[HSE06] CuAg3Zn2Zr2Se8 [C2]: calculated band gap = 1.75 eV
[HSE06] La5Ga2 [Ibam], (110) slab, 14.0-Å-thick slab: calculated band gap = 0.00 eV
[LDA] Ti6Al2C [Fm-3m], (111) slab, 9.4-Å-thick slab: calculated band gap = 0.00 eV
[LDA] SrZn2As2, (100) film, about 8 Å thick (on the ordered crystal's own axes), with Sb for the outermost As: calculated band gap = 0.00 eV
[HSEsol] TiCoSi4 [R-3m]: calculated band gap = 0.00 eV
[r²SCAN+D3(BJ)-ATM] MgAl2O4 [R3m]: calculated band gap = 5.49 eV
[HSE06] TaCo3 [P63/mmc], (0001) surface, 4.1 Å film: calculated band gap = 0.00 eV
[r²SCAN+rVV10+SOC] VHfNbC3 [P3m1], (11-20) slab, 6.2-Å-thick slab: calculated band gap = 0.00 eV
[HSE06] HfFeIrGa [F-43m], (110) surface, 4.3 Å film: calculated band gap = 0.00 eV
[optB88-vdW] Hf5ZrRu6 [Cmmm], (010) slab, 20.5-Å-thick slab: calculated band gap = 0.00 eV
[HSE06] CdCuSi2P4 [I-4]: calculated band gap = 0.00 eV
[HSEsol] Ag2Cr2TiSe6 [P-31m], (10-10) slab, 16.3-Å-thick slab: calculated band gap = 0.45 eV
[LDA] ZrTi2Sn2S10 [C2/m], sheet, 1 layer: calculated band gap = 0.45 eV
[r²SCAN+D3(BJ)] ordered In0.5Al0.5P [I-42d], (110) slab, 8.0-Å-thick slab: calculated band gap = 1.83 eV; vs measured: In0.5Al0.5P (alloy, F-43m): smallest direct gap 2.69 eV (film, 5 K)
[r2SCAN] CoCu2Al4 [R-3m]: calculated band gap = 0.00 eV
[r2SCAN] MoCS [Cmc21], (010) surface, 5.0 Å film: calculated band gap = 0.00 eV
[r²SCAN+D4] BaSr2O3 [Immm], (100) slab, 3.7-Å-thick slab: calculated band gap = 2.25 eV
[HISS] TiCoNiZn [F-43m], (110) slab, 10.2-Å-thick slab: calculated band gap = 0.00 eV
[LDA] RhNi3 [Pm-3m]: calculated band gap = 0.00 eV
[HSE06] TaRu3Ge2, slab cut parallel to the (101) plane, approximately 11 Å thick, indexed in the ordered unit cell, with Ni on the outermost Ru sites: calculated band gap = 0.00 eV
[HISS] AgAl3As2Te2 [P-4m2]: calculated band gap = 1.82 eV
[LDA (VWN)] ErGa [Cmcm]: calculated band gap = 0.00 eV
[r2SCAN] Ni5Si [Cmmm], (010) slab, 15.3-Å-thick slab: calculated band gap = 0.00 eV
[PBEsol+D3(BJ)] SrAgGe3 [I4mm], (100) slab, 4.5-Å-thick slab: calculated band gap = 0.00 eV